First-principles data

r²SCAN predicts that Ce3Ni2B2N3 in I4/mmm (+1% (001) biaxial strain, out-of-plane dimension fixed) has a density of states within about 0.2 eV of the Fermi energy of 1.020 states/eV per atom, an E_strain of 3.468 meV per atom and a mean biaxial stress (tension positive) of 3.971 GPa. r²SCAN predicts that Ca3LaSe4 in Cmmm (-1.5% uniaxial deformation along [010]) has a density of states within about 0.2 eV of the Fermi energy of 0.272 states/eV per atom, an E_strain of 2.563 meV per atom and a uniaxial stress (tension positive) of -2.030 GPa. LDA predicts that Ca2ReO4 in I4/mmm (in the unit cell of Ca2MnO4) has a density of states within about 0.2 eV of the Fermi energy of 0.226 states/eV per atom. HSE06+D3(BJ) predicts that LuIBr in P21/m has a density of states within about 0.2 eV of the Fermi energy of 0.421 states/eV per atom. r²SCAN gives PbCdF4 in P4/mmm a m_e* of 0.48 m_e. r²SCAN predicts that YNiGe2 in Cmcm ((010) biaxial strain, ε = +2%) has a density of states within about 0.2 eV of the Fermi energy of 0.392 states/eV per atom, an E_strain of 4.556 meV per atom and a mean biaxial stress (tension positive) of 2.190 GPa. PET-OMat-S (machine-learned potential) gives LaCe2Fe3Ge9 in Fmm2 ((001) biaxial strain, ε = +0.5%) an E_strain of 0.563 meV per atom and a mean biaxial stress (tension positive) of 0.929 GPa. r2SCAN+rVV10 predicts that NbMoCo6 in P4/mmm has a magnetic moment of 0.7 μB/atom. MACE-MPA-0 (machine-learned potential) predicts that Hf2ZrSiO8 in Cmm2 has a V/N of 12 Å3/atom. SCAN+rVV10 predicts that Mn6Ge2P in P-62m (no spin) has a density of states within about 0.2 eV of the Fermi energy of 1.319 states/eV per atom and an energy difference ΔE with respect to the ferromagnetically initialised state of 765.6 meV per Mn atom. GGA-PBEsol predicts that CsNaO2 in C2/c has a V/N of 20 Å3/atom. MACE-MPA-0 (machine-learned potential) predicts that Sr3Mg2Bi4 in C2/m has a lowest optical-branch frequency at the BZ center (negative for an imaginary mode) of 41.97 1/cm. GAM predicts that Co3Ni4Pt in P2/m (remark: doubtful: it includes the strain energy of another functional's geometry) has a formation energy from the elements of 0.0 eV atom⁻¹. r²SCAN predicts that Ca2OF2 in P-3m1 has a V/N of 14 Å3/atom. PET-OMat-S (machine-learned potential) predicts that CaC2-type barium dioxide has a second-order elastic constant C44 of 25.65 GPa, a Poisson's ratio ν_H in the Hill approximation of 0.281, a v_L (polycrystal) of 4.523 km s⁻¹, a transverse sound velocity v_t of the polycrystalline aggregate of 2.495 km s⁻¹ and a Debye temperature Θ_D from the average sound velocity of 320.2 K. PET-OMat-S (machine-learned potential) predicts that Al5NAs3Sb in Cm has a formation energy from the elements of -0.3 eV atom⁻¹. evGW0@r2SCAN predicts that Sc2In2P3F3 in C2 has a strong-absorption onset (α = 10 μm⁻¹) of 2.436 eV, a R(589 nm) of 27.55 %, an index of refraction at 589 nm of 3.194, an extinction coefficient k at 589 nm of 0.210, an index of refraction at 193 nm of 1.501 and an extinction coefficient k at 193 nm of 1.666. HSE predicts that Pd3P2O8 in P-1 has a Debye temperature Θ_D from the average sound velocity of 362.7 K. r²SCAN gives TaNb6WC4 in P3m1 (at 8 GPa) a V/N of 13 Å3/atom. LDA predicts that VGaF3 in Pm-3m has a maximum spin magnetic moment on a single atom of 2.098 Bohr magnetons. GGA-PBEsol gives Rb2FeO4 in Cmcm a m_h* (harmonic average over directions) of 2.268 m_e and a maximum spin magnetic moment on a single atom of 1.253 Bohr magnetons. rVV10 gives C16H6N4O4 in P2_1 (remark: without LO-TO splitting) a top zone-centre optical mode of 3191 1/cm. HSE06+D3 gives C4H8N2S2 in C2/c (at 4 GPa) a maximum first-shell bond length around sulfur of 1.831 Å and a (V − V_0)/V_0 of -17.37 %. HSE predicts that HfZr2VN4 in C2 (magnetic moments reversed on every other (110) plane) has a density of states within about 0.4 eV of the Fermi energy of 0.214 states/eV per atom, a maximum spin magnetic moment on a single atom of 2.157 Bohr magnetons and a total energy referenced to the ferromagnetically initialised calculation of -32.63 meV per V atom. r2SCAN+SOC predicts that PtAg2Sn4 in C2/m has a formation energy from the elements of -0.1 eV atom⁻¹. MS2 predicts that rock-salt HgO in Fm-3m (at 8 GPa) has a calculated bandgap of 0.0 eV. In experiments on HgO (Pnma) at ambient pressure, the band gap is 2.19 eV (powder, photoconductivity). rVV10 predicts that lead disulfide in P2_1/c has a V/N of 27 Å3/atom. rev-vdW-DF2 predicts that GeSb2S4 in R3m (+1.6% (0001) biaxial strain, out-of-plane dimension fixed) (remark: doubtful: the gap is so narrow that the bands may be crossed or inverted) has a calculated smallest direct gap of 0.209 eV. HSE gives W2CoNiSi2 in R-3m a formation energy from the elements of 0.3 eV atom⁻¹. DD-r2SCANH gives C2H4Sb4 in Cc a calculated smallest direct gap of 2.321 eV. r2SCAN+rVV10 predicts that NbRu3 in I4/mmm has a V/N of 14 Å3/atom. HSE gives RbNaCu4Cl4I2 in Pm a formation energy from the elements of -1.0 eV atom⁻¹.